DFT results

crystal, symmetry, system, observed, theory, remark, result
L12 Pt₃Zn, -, lattice fixed to that of MnPt₃, -, DFT-PBEsol, -, mean density of states in a window of roughly ±0.2 eV centred on E_F 0.846 states/eV per atom; average v_F 4.494 10⁵ m/s; direction-averaged ω_p 6.481 eV; ρ × λ (directional average) 6.717 10⁻¹⁶ Ω m²
Al₂GaN₂As, P3m1, -, -, PET-OMat-S (machine-learned potential), -, Hill shear modulus 45.34 GPa; aggregate Young's modulus Y (VRH) 120.1 GPa; c11 162.6 GPa; c12 61.29 GPa; c13 97.05 GPa; c33 220.4 GPa
GeSiCSn, P3m1, -, -, rVV10, -, mean density of states in a window of roughly ±0.4 eV centred on E_F 0.296 states/eV per atom
CrB-type CaSi, Cmcm, at 4 GPa, -, DFT-PBE, -, mean density of states in a window of roughly ±0.2 eV centred on E_F 0.445 states/eV per atom
elpasolite LaLiCs₂Cl₆, -, -, "a = 10.724 Å (elpasolite (cubic K2NaAlF6 type), powder X-ray diffraction); LaLiCs2Cl6 (elpasolite, Fm-3m): density = 3.3 g/cm³ (single crystal, Ce-doped)", DFT-PBE, -, ρ 3.252 g cm⁻³; mean distance to the closest neighbouring atom 2.894 Å; a-axis length 10.84 Å; average nearest-neighbor distance at the 6-coordinate La site 2.781 Å
ordered Sc₀.₆In₀.₂Al₀.₂N, R3m, biaxially strained by +3% in the (0001) plane, -, WC, -, computed minimum direct energy gap 1.486 eV
ZnCd₂S₂Se, I4̄m2, biaxially strained by +1% in the (001) plane, -, DFT (LDA), -, strain energy 0.800 meV atom⁻¹; half-trace of the in-plane stress tensor (compression negative) 0.542 GPa
WZr₂HfI₁₂, R3̄m, -, -, hybrid DFT (HSE06), -, computed energy gap 0.00 eV
GeBi₂Te₄, -, two-dimensional structure, -, DFT-PBEsol, -, electron affinity 4.23 eV
Ge₂HfSnO₆, I4/m, -, -, HSE06@PBE, -, computed minimum direct energy gap 3.083 eV
TiSiO4, F-43m, +2.4% shear strain between [110] and [001], -, DFT-PBE, without LO-TO splitting, top zone-centre optical mode 1052 cm⁻¹
wurtzite LiF, -, biaxially strained by -2% in the (0001) plane, unstrained LiF (Fm-3m): highest zone-centre phonon = 305.2 cm⁻¹, DFT-PBEsol, without LO-TO splitting, top zone-centre optical mode 560 cm⁻¹